In the lab, MnNiSb (F-43m) shows a volume of 17.16 Å³/atom (diffraction). At the AM05 level, half-Heusler MnNiSb [F-43m] shows a volume of 16 Å³ per atom. Experimentally, unstrained SiO2 (P6222) has a volume of 13.23 Å³/atom (diffraction). According to Tersoff (force field), SiO2 [P6222] (+1.2% biaxial strain in the (0001) plane) has a volume of 14 Å³ per atom. Experimentally, unstrained CuSn (P63/mmc) has a volume of 19.33 Å³/atom (diffraction). At the GGA-PBE level, NiAs-type CuSn (+1.5% uniaxial strain along [0001]) shows a volume of 20 Å³ per atom. According to MACE-MPA-0 (machine-learned potential), VBC [P-6m2] has a volume of 7 Å³ per atom.